Ag2In (space group C2/m) / DFT-PBEsol / heat of formation -0.04 eV/atom
C4H12Al2B12Cl12 (space group P21/c), at 3 GPa / HSE06+D3 / volume 13.0 Å^3/atom; vs lab value: C4H12Al2B12Cl12 (P21/c) at ambient pressure: volume = 15.47 Å³/atom (100 K, diffraction)
tetragonal Sc2MgGe2 (space group P4/mbm) / SevenNet-l3i5 (machine-learned potential) / volume 19.5 Å^3/atom
AgRhSe2 (space group R-3m) / DFT (LDA) / near-Fermi-level density of states (DOS, window half-width ≈ 0.2 eV) 0.366 states/eV per atom / ⟨vF⟩ 3.135 10⁵ m/s
monoclinic TiSCl (space group C2/m) / r2SCAN+rVV10 (remark: without LO-TO splitting) / maximum zone-center phonon frequency (no LO-TO splitting) 423 1/cm
C8H8Br4 (space group P21/c), +1.5% biaxial strain in the (001) plane / r2SCAN+D3(BJ) / theoretical Eg^dir 3.569 eV
trigonal Zn2MgO3 (space group P3m1), +2.4% [11-20] uniaxial strain, lateral dimensions fixed / DFT (r2SCAN) / theoretical Eg^dir 1.644 eV; vs lab value: Zn2MgO3 (alloy, P63mc): band gap = 3.99 eV (film, optical transmission)
CaTl2Bi2 (space group Cmcm) / HISS (remark: doubtful: it relaxed to a cell whose proportions differ from the given one's by over 8%) / volume 31.4 Å^3/atom
monoclinic LaCdSrBaTe4 (space group P2/m) / SevenNet-0 (machine-learned potential) / volume 36.7 Å^3/atom
Ni6BBi2 (space group Fm-3m) / vdW-DF3-opt1 / theoretical bandgap 0.00 eV
CaSrTi2O6 (space group I-42m), at 4 GPa / BEEF-vdW / volume 11.7 Å^3/atom
orthorhombic Cu6AgRh (space group Pmm2) / DFT-PBEsol / near-Fermi-level density of states (DOS, window half-width ≈ 0.4 eV) 0.500 states/eV per atom